crystal & symmetry & case & measured & method & remark & result \\
\hline
delafossite PdCoO2 & R-3m & - & resistivity = 3.05 μΩ cm (in the basal plane, 295 K, ion-beam-patterned bars), resistivity = 1070 μΩ cm (single crystal, along c, 300 K) & r2SCAN & - & lowest optical phonon at the zone centre (negative if imaginary) 162.2 cm⁻¹; resistivity from phonons at 300 K (in the basal plane) 3.245 μΩ cm; resistivity from phonons at 300 K (along c) 958.5 μΩ cm; electron-phonon coupling constant λ 0.061; electrons' mean free path at 300 K 49.04 nm \\
Y$_3$ZnCu$_2$ & P4/mmm & - & - & HSE12 & - & density of states within about 0.2 eV of the Fermi level 0.444 states/eV per atom \\
ordered Hg$_{0.5}$Zn$_{0.5}$Te & P-4m2 & -1.5% (001) biaxial strain & - & SOGGA11-X & - & calculated band gap 2.52 eV \\
HfAgInSn & Pmmm & - & - & HSE06 & - & density of states within about 0.2 eV of the Fermi level 0.353 states/eV per atom; mean Fermi velocity 7.200 10⁵ m/s \\
Hf6Nb2CrIn3 & Cmmm & - & - & MACE-MPA-0 (machine-learned potential) & - & shear modulus (Hill average) 38.91 GPa; Young's modulus (Hill average) 104.5 GPa; highest zone-centre vibration of the computed cell 173.2 cm⁻¹; energy of mixing from Hf2CrIn and Hf2NbIn in the P4/mmm structure 29.94 meV/atom; Poisson's ratio (Hill average) 0.343; longitudinal speed of sound in a polycrystal 3.805 km/s \\
Ba$_3$La & Pm-3m & - & - & PBEsol & - & calculated band gap 0.00 eV \\
ordered Cs$_{0.5}$Rb$_{1.5}$Te$_{0.5}$Se$_{0.5}$ & I2$_1$2$_1$2$_1$ & - & - & LDA & - & formation energy -1.19 eV per atom \\
TiV$_2$WN$_4$ & P3m1 & - & - & PET-OMAD-S (machine-learned potential) & - & shear modulus (Hill average) 221.4 GPa; Young's modulus (Hill average) 535.6 GPa; elastic constant C11 593.0 GPa; elastic constant C12 143.8 GPa; elastic constant C13 147.2 GPa; elastic constant C33 714.3 GPa \\
chalcopyrite ZnSiP$_2$ & - & pressure: 2.5 GPa & ZnSiP2 (chalcopyrite, I-42d) at ambient pressure: band gap = 2.07 eV (298 K, pseudodirect, possibly indirect) & PBE0 & - & calculated band gap 2.59 eV \\
CuSiAsS & R3m & - & - & HSE06 & doubtful: it includes the strain energy of another functional's geometry & formation energy -0.38 eV per atom \\
Ni$_4$InSn$_7$ & P-43m & - & - & r2SCAN & - & density 8.191 g/cm³; mean distance to the nearest neighbour 2.680 Å; lattice constant a 6.209 Å; mean distance from Sn to its 4 nearest neighbours 2.685 Å; mean distance from In to its 4 nearest neighbours 2.714 Å \\
CsCdSbCl$_6$ & P312 & - & - & PBEsol & - & formation energy -1.28 eV per atom \\
MgTl$_2$SiSe$_4$ & I-42m & +1% (001) biaxial strain & - & TASK & - & calculated band gap 1.79 eV \\
alpha-MoB & - & sheared by +0.75% between the [110] and [001] axes & - & HSE06 & - & density of states within about 0.2 eV of the Fermi level 0.260 states/eV per atom; energy relative to the unstrained cell 0.427 meV/atom; shear stress 1.810 GPa \\
Ti$_6$Cd$_2$Cu & Fmmm & - & - & PBEsol & - & lowest optical phonon at the zone centre (negative if imaginary) 88.74 cm⁻¹ \\
SrSiO$_3$ & R-3 & - & SrSiO3 (C2/c): volume = 14.92 Å³/atom (293 K, diffraction) & rigid-ion Morse (force field) & - & volume 12.2 Å³ per atom \\
Y2Na2S2TeSe & Amm2 & - & - & r2SCAN & - & static dielectric constant 18.7 \\
ScHBrI & P6$_3$mc & in the YHBrI lattice & - & PET-MAD-S 1.6+D3(BJ) (machine-learned potential) & - & lowest optical phonon at the zone centre (negative if imaginary) 14.54 cm⁻¹ \\
ordered Cd$_{0.2}$Hg$_{0.8}$Te & Imm2 & - & Cd0.2Hg0.8Te (alloy, F-43m): highest zone-centre phonon = 152 cm⁻¹ (film, 300 K, far-infrared reflectivity) & PET-OMat-S (machine-learned potential) & without LO-TO splitting & highest zone-center phonon 134 cm⁻¹ \\
LaRhP & I4$_1$md & uniaxial [110] strain of -0.8% & - & optB88-vdW & - & density of states within about 0.2 eV of the Fermi level 0.556 states/eV per atom; energy relative to the unstrained cell 0.411 meV/atom; uniaxial stress, positive in tension -0.900 GPa \\
RhCu$_2$Ga & P4/mmm & - & - & PBEsol+DMFT & - & largest lasting moment of a d shell in the paramagnet 0.049 μB; largest instantaneous moment of a d shell 1.119 μB; mass enhancement of the quasiparticles 1.052 \\
ordered Ga$_{0.6}$Al$_{0.4}$P$_{0.4}$Sb$_{0.6}$ & R3m & - & - & HISS & - & calculated smallest direct gap 1.163 eV \\
ordered Mg$_{0.5}$Cd$_{0.25}$Zn$_{0.25}$S & I-42m & - & - & HSE06 & - & elastic Debye temperature 313.9 K \\
ordered Cd$_{0.2}$Mg$_{0.8}$S$_{0.8}$Se$_{0.2}$ & I-4m2 & - & - & MS2 & doubtful: it includes the strain energy of another functional's geometry & formation energy -1.33 eV per atom \\